DFT results

| Compound | Space group | System | Functional | Remark | Result | lab value |
|---|---|---|---|---|---|---|
| (11-20) HgTiN2 surface | P3m1, #156 | d_slab = 6.9 Å | DFT-PBE | - | surface energy per unit area 0.90 J m-2 | - |
| Sc2AuGaTe5 | P3m1 | neutral Sc-on-Au antisite, 36-atom cell, from the pure elements | rev-vdW-DF2 | - | formation enthalpy -3.06 eV | - |
| MgCdZn6O8 | Cm | - | PBE+D3 | - | hole effective mass (harmonic mean over directions) 0.491 m_e | - |
| B2 TiCo | Pm-3m | - | EAM (force field) | - | average volume per atom 14.2 Å³ per atom | - |
| HfZr2N3 | P-3m1 | Nb substituting for Zr (site 2 of 3), 8.33% Nb | DFT-r2SCAN | - | a-axis length 3.216 angstrom; c 15.83 angstrom; ⟨d⟩ from the doped site to its 6 NNs 2.328 angstrom; change in average atomic volume -0.592 % | - |
| MgZn3O4 | P-43m, #215 | copper replacing zinc, doped with 16.7% copper | PBE+D3(BJ)+U | - | net spin magnetization integrated over the cell 1 μ_B; max. atomic spin moment ms 0.814 μ_B | - |
| (101) RhPt surface | P4/mmm, #123 | d_slab = 15.8 Å | DFT-PBE | - | average nearest-neighbor distance 2.736 angstrom; height difference between the highest and lowest nuclei in the film 13.51 angstrom; separation of the closest pair of atoms 2.724 angstrom | - |
| Janus SnSSe | P3m1 | sheet, 2 layers | PBE+D3(BJ) | - | average nearest-neighbor distance 2.642 angstrom; thickness t measured between outermost atomic centres 9.001 angstrom; avg. interlayer spacing 5.921 angstrom | - |
| zinc blende CdS | F-43m, #216 | - | PBE+D3(BJ) | - | calculated largest energy gap near the Fermi level 1.109 eV; calculated gap between the highest occupied and lowest unoccupied levels 1.109 eV | band gap = 2.42 eV (sphalerite, 298 K) |
| TiMoPd2Si4 | P4/mmm, #123 | lithium replacing palladium (next to 2 Pd, 8 Si and 4 Ti), 1/8 substitution | DFT-PBEsol | - | a-axis length 4.104 angstrom; c 6.549 angstrom; ⟨d⟩ from the doped site to its 14 NNs 2.813 angstrom; change in average atomic volume -0.066 % | - |
| Bi2InSbTe6 | - | neutral vacancy on the tellurium sublattice (next to 2 Bi and 1 In) in a sheet, 20-site supercell, all Δμ = 0 relative to the elemental phases | PET-OMat-S+D3(BJ) (machine-learned potential) | - | formation enthalpy 1.17 eV | - |
| ZnInGaTe4 | I-4, #82 | lithium replacing zinc, 1/5 substitution | RPBE+D3 | - | calculated largest energy gap near the Fermi level 1.085 eV; calculated gap between the highest occupied and lowest unoccupied levels 0.000 eV | - |
| HfZrO4 | Pc, #7 | nitrogen replacing oxygen (site 2 of 4), doped with 12.5% nitrogen | DFT-PBEsol | - | net spin magnetization integrated over the cell 1 μ_B; max. atomic spin moment ms 0.430 μ_B | - |
| NiAl | R-3m, #166 | - | DFT-PBEsol | - | formation energy from the elements -0.41 eV atom⁻¹ | NiAl (Pm-3m): formation enthalpy = -28.1 kcal/mol (298 K) |
| NiGe | - | thin (001)-oriented layer, ~9 Å thick, outermost Ge replaced by Si | DFT-PBE | - | calculated bandgap 0.00 eV | - |
| TaNbC2 | P4/mmm | neutral Nb vacancy, 32-atom cell | DFT-PBEsol | - | electronic density of states near the Fermi level (within about 0.4 eV) 0.326 states/eV per atom | - |
| Al2PAs | P3m1 | (11-20) surface, 9.9 Å film | DFT-PBE | - | E_vac − E_CBM 3.89 eV | - |
| CaFCl | P63/mmc | (11-20) surface, 3.9 Å film | r2SCAN+rVV10 | - | IP 8.38 eV | - |
| chalcopyrite BeSnAs2 | - | - | DFT-r2SCAN | - | a-axis length 5.619 angstrom; c 11.27 angstrom | - |
| W2Se3Te | P-3m1, #164 | iodine replacing selenium (site 1 of 3), 1/18 substitution | PET-OMat-S (machine-learned potential) | doubtful: it includes the strain energy of another functional's geometry | ΔE_sub 1.55 eV | - |
| (110) vacancy-ordered double perovskite Cs2SnCl6 surface | - | d_slab = 14.6 Å | HSE06@PBE | - | calculated minimum direct energy gap 4.035 eV | bulk Cs2SnCl6 (Fm-3m): optical gap = 4.89 eV (powder, diffuse reflectance) |
| (11-20) WC surface | P63mc, #186 | d_slab = 9.4 Å | DFT-PBE | - | surface energy per unit area 2.04 J m-2 | WC (P-6m2): mean surface energy = 2.8 J/m² |
| (0001) ReFe3 surface | P63/mmc, #194 | d_slab = 6.0 Å | DFT-PBE | doubtful: it includes the strain energy of another functional's geometry | surface energy per unit area 2.99 J m-2 | - |
| InCu3O2 | P2 | (100) surface, 4.6 Å film | PBE+U | doubtful: it includes the strain energy of another functional's geometry | surface energy per unit area 0.50 J m-2 | - |
| Bi2Sb2Se3Te3 | Cm, #8 | - | MACE-MPA-0+D3(BJ) (machine-learned potential) | - | average volume per atom 30.1 Å³ per atom | - |
| ZrTaIr2Si2 | Pmn21, #31 | - | DFT-PBE | - | formation energy from the elements -0.96 eV atom⁻¹ | - |
| (11-20) Ga5P3As2 surface | R3m, #160 | d_slab = 5.9 Å | DFT (LDA) | - | IP 5.37 eV | - |
| WMoCuAl5 | P4/mmm | neutral Mo-on-Cu antisite, 32-atom cell | DFT-PBE | - | electronic density of states near the Fermi level (within about 0.4 eV) 0.368 states/eV per atom | - |
| MoSi | P213, #198 | bismuth replacing silicon, doped with 25% bismuth | DFT-r2SCAN | - | a-axis length 5.043 angstrom; ⟨d⟩ from the doped site to its 13 NNs 2.968 angstrom; change in average atomic volume 11.57 % | - |
| HfTiTe4 | P-3m1, #164 | neutral interstitial oxygen, 24-atom simulation cell | LDA+U | - | electronic density of states near the Fermi level (within about 0.4 eV) 0.344 states/eV per atom | - |
| (100) WGeSi surface | I4mm, #107 | d_slab = 8.1 Å | DFT-PBEsol | - | surface energy per unit area 2.55 J m-2 | - |
| matlockite-type BiOI | - | 2D slab, 2L | PBE+D3(BJ) | - | average nearest-neighbor distance 2.692 angstrom; thickness t measured between outermost atomic centres 15.37 angstrom; avg. interlayer spacing 9.183 angstrom | - |